According to MACE-MPA-0 (machine-learned potential), Zr2Ti2NbN5 (space group #71) (+3% (100) biaxial strain) has an average volume per atom of 11 Å^3/atom.

According to DFT (PBEsol), Ga4SeS3 (space group #6) has an average volume per atom of 23 Å^3/atom.

At the GFN1-xTB (tight binding) level, 3R-WS2 (-3% (0001) biaxial strain) shows an average volume per atom of 16 Å^3/atom. Experiment gives unstrained WS2 (R3m) a volume of 17.74 Å³/atom (diffraction).

At the GFN1-xTB (tight binding) level, WMo3S8 (space group #187) (+2% (0001) biaxial strain) (remark: doubtful: it relaxed to a cell whose proportions differ from the given one's by over 8%) shows an average volume per atom of 18 Å^3/atom.

At the SevenNet-l3i5 (machine-learned potential) level, BiOF (space group R-3m) (-1.2% biaxial strain in the (0001) plane) shows an average volume per atom of 16 Å^3/atom. Experiment gives unstrained BiOF (P4/nmm) a volume of 14.57 Å³/atom (diffraction).

At the PET-OMat-S (machine-learned potential) level, Nb2CN (space group #74) (uniaxial strain ε = +1% along [100]) shows an average volume per atom of 11 Å^3/atom.

According to DFT (PBE), Ag (space group #225) has an average volume per atom of 18 Å^3/atom. Experimentally, it has a volume of 17.05 Å³/atom (293 K, diffraction).

At the DFT (PBE) level, Al4B4Sb5As3 (space group #156) shows an average volume per atom of 22 Å^3/atom.

At the DFT (PBEsol) level, TiNbCSi (space group R3m) shows an average volume per atom of 13 Å^3/atom.

According to GFN1-xTB (tight binding), GeSn7 (space group P-43m) has an average volume per atom of 33 Å^3/atom.

At the r2SCAN meta-GGA level, 2H-GaAs shows an average volume per atom of 23 Å^3/atom. Measurements on GaAs (F-43m) find a volume of 22.59 Å³/atom (diffraction).

According to PBE+D3(BJ), Sc2Te2ClI (space group #156) has an average volume per atom of 30 Å^3/atom.

According to MACE-MPA-0 (machine-learned potential), LiAlH4 (space group #215) (-0.75% (110) biaxial strain) has an average volume per atom of 11 Å^3/atom. In experiments on unstrained LiAlH4 (P21/c), the volume is 11.47 Å³/atom (diffraction).

At the PET-OMat-S (machine-learned potential) level, hexagonal close-packed Y shows an average volume per atom of 33 Å^3/atom. In experiments on Y (P63/mmc), the volume is 33.01 Å³/atom (diffraction).

At the DFT-LDA level, Cd2ZnCl6 (space group #12) (-0.8% (010) biaxial strain) shows an average volume per atom of 21 Å^3/atom.

According to MACE-MPA-0 (machine-learned potential), Na2MgSi2O6 (space group R-3) has an average volume per atom of 12 Å^3/atom.

According to DFT (PBE), NaLaHf2O6 (space group P4/mmm) has an average volume per atom of 14 Å^3/atom.

According to DFT (PBEsol), Heusler FeCo2In (space group #225) has an average volume per atom of 13 Å^3/atom. In the lab, it shows a volume of 11.67 Å³/atom (diffraction).

At the CHGNet 0.3.0 (machine-learned potential) level, WRuIr2 (space group Pmm2) (+1% uniaxial strain along [001]) shows an average volume per atom of 15 Å^3/atom.

At the r2SCAN+D3(BJ) level, Cd3SeTe2 (space group #156) shows an average volume per atom of 32 Å^3/atom.

According to DFT (PBE), In6PAs3Sb2 (space group #156) (-1.2% (0001) biaxial strain) has an average volume per atom of 30 Å^3/atom.

At the rev-vdW-DF2 level, Ta3MoTe8 (space group #187) shows an average volume per atom of 27 Å^3/atom.

According to MACE-MPA-0 (machine-learned potential), Ba2HgGeO5 (space group #25) has an average volume per atom of 18 Å^3/atom.

According to DFT (PBE), Ag3Sn (space group #221) has an average volume per atom of 19 Å^3/atom. In experiments on Ag3Sn (Pmmn), the volume is 18.49 Å³/atom (diffraction).

At the DFT (PBE) level, HgTe (space group P3221) shows an average volume per atom of 34 Å^3/atom. As measured, HgTe (F-43m) has a volume of 33.50 Å³/atom (diffraction).

At the vdW-DF-C09 level, CsO (space group Immm) (+2% biaxial strain in the (100) plane) shows an average volume per atom of 25 Å^3/atom. Experiment gives unstrained CsO (Immm) a volume of 26.11 Å³/atom (diffraction).

At the DFT-LDA level, BaSrZr2O6 (space group #38) (-0.5% (001) biaxial strain) shows an average volume per atom of 14 Å^3/atom.

At the DFT (PBEsol) level, MoRe2O9 (space group #123) (-2% (100) biaxial strain) shows an average volume per atom of 13 Å^3/atom.

According to MACE-MPA-0 (machine-learned potential), MgZnO2 (space group #166) (-1.5% (0001) biaxial strain) has an average volume per atom of 10 Å^3/atom.

According to DFT (PBE), IrOTe (space group #156) has an average volume per atom of 18 Å^3/atom.

At the LDA+U level, TaVO5 (space group I4mm) shows an average volume per atom of 17 Å^3/atom. In experiments on TaVO5 (Pnma), the volume is 16.19 Å³/atom (diffraction).

At the optB88-vdW level, SbTaBi2Cl2 (space group P-6m2) shows an average volume per atom of 25 Å^3/atom.